Computed values

Within DFT (PBEsol), Ag replacing Mo (site 1 of 2) in delta3-molybdenum mononitride (1 in 16) is found to have a mean density of states in a window of roughly ±0.4 eV centred on EF of 0.444 states/eV per atom.

Within DFT (PBEsol), Na5HCl3F (space group Cm) is found to have a Na5HF4–Na5HCl4 mixing energy (C2/m endmembers as reference) of 30.95 meV atom⁻¹.

Within N12-SX, a (11-20)-oriented ordered Mg0.8Zn0.2Se surface (space group R3m) (6.2 Å film) is found to have a calculated bandgap energy of 3.54 eV.

A neutral O-site vacancy (site 5 of 5) in TaVO5 (space group Pmc2_1) (28-atom cell, from the pure elements) was studied in HSE06 hybrid DFT (remark: doubtful: it includes the strain energy of another functional's geometry), where its E_form equals 1.61 eV.

Within rev-vdW-DF2, a sheet of MoVS4 (space group C2/m) (1 layer) is found to have a mean density of states in a window of roughly ±0.2 eV centred on EF of 0.563 states/eV per atom.

NbW3S5Te3 (space group P3m1) was studied in r2SCAN meta-GGA, where its mean density of states in a window of roughly ±0.4 eV centred on EF equals 0.273 states/eV per atom.

Within HSE06 hybrid DFT, the (010) surface of In2Ga2STe5 (space group Cm) (8.3 Å film) is found to have a surface energy of 0.21 J/m^2.

Within SevenNet-0 (machine-learned potential), SrNbO3 (space group Pnma) is found to have a formation energy of -2.80 eV atom⁻¹.

Within DFT (PBEsol), I substituting for Se (next to 4 Zn) in HgZn3SSe3 (space group P1) (1 in 12) is found to have a calculated largest spacing between adjacent energy levels near the Fermi level of 0.457 eV and a calculated gap between the highest occupied and lowest unoccupied levels of 0.000 eV.

Within HSE06 hybrid DFT, Pt substituting for Ge in Ti5Ge3 (space group P63/mcm) (1 in 12) is found to have an energy of substitution of 0.32 eV.

a (0 0 1)-oriented CsMoO3 surface (space group P2_1/m) (14.2 Å film) was studied in DFT (PBEsol), where its maximum atom-resolved spin moment equals 0.862 μ_B.

Within PET-OMat-S (machine-learned potential), Ru12AlGa2 (space group I4/m) is found to have an elastic constant C44 of 103.8 GPa, a highest zone-center phonon frequency of the computed cell of 290.7 cm-1, a Ru4Ga–Ru4Al mixing energy (I4/m endmembers as reference) of -0.866 meV atom⁻¹, a Poisson's ratio νH in the Hill approximation of 0.337, a longitudinal wave velocity of the polycrystalline aggregate of 5.786 km/s and an isotropic aggregate VS of 2.869 km/s.

Hf4VC5 (space group R-3m) was studied in vdW-DF2, where its mean density of states in a window of roughly ±0.4 eV centred on EF equals 0.272 states/eV per atom.

Mg substituting for In in PdAu2In (space group I-4m2) (1 in 8) was studied in r2SCAN meta-GGA, where its mean density of states in a window of roughly ±0.4 eV centred on EF equals 0.323 states/eV per atom.

a (1 1 0)-oriented MoIr3Al2 surface (space group P4/mmm) (6.1 Å film) was studied in DFT (PBEsol), where its E_vac − EF equals 4.91 eV.

Within PET-OMat-S (machine-learned potential), MoCu3RuNi3 (space group Pmm2) is found to have a formation energy of 0.19 eV atom⁻¹.

Experimentally, NiWO4 (P2/c) has a band gap of 3.0 eV (monoclinic wolframite, powder, 300 K, optical absorption) and an ordered moment of 2.25 μB (single crystal, for Ni, single-crystal neutron diffraction). Within PBE0-1/3, monoclinic nickel tungstate is found to have a calculated largest spacing between adjacent energy levels near the Fermi level of 4.934 eV, a calculated gap between the highest occupied and lowest unoccupied levels of 4.934 eV and a maximum atom-resolved spin moment of 1.750 μ_B.

a (0001)-oriented Au6AgSn8 surface (space group R-3) (12.5 Å film) was studied in r2SCAN+SOC (remark: doubtful: it includes the strain energy of another functional's geometry), where its surface energy equals 0.34 J/m^2.

Within DFT (PBEsol), a (1 1 0)-oriented NiAu3 surface (space group P4/mmm) (10.2 Å film) is found to have a surface energy of 1.45 J/m^2.

Within DFT (PBEsol), K2Au2ZrTe4 (space group C222) is found to have a formation energy of -0.73 eV atom⁻¹.

Hf2TiGe2 (space group C2/m) was studied in HSE06 hybrid DFT, where its mean density of states in a window of roughly ±0.4 eV centred on EF equals 0.447 states/eV per atom.

Within HSE06 hybrid DFT, MgNi2Sb (space group Fm-3m) is found to have a mean density of states in a window of roughly ±0.4 eV centred on EF of 0.309 states/eV per atom.

Ag substituting for Ru in RuCoCu2 (space group P4/mmm) (1 in 9) was studied in HSE03 (remark: doubtful), where its cell spin magnetic moment equals 30.09 μ_B.

Within DFT (PBEsol), a neutral Ti-site vacancy in Ti2NbAl9 (space group Immm) (36-atom cell) (remark: doubtful: the average over energy may be far from the value at the Fermi level itself, and can even change the other way) is found to have a mean density of states in a window of roughly ±0.4 eV centred on EF of 0.367 states/eV per atom.